DFT (r2SCAN) run on B2 CoGa finished: mean atomic volume = 12 A^3/atom [experimental value: volume 11.98 Å³/atom (diffraction)]
DFT (r2SCAN) run on Ti0.5Sc0.5Rh3 in Pm-3m, configurationally random alloy finished: mean atomic volume = 14 A^3/atom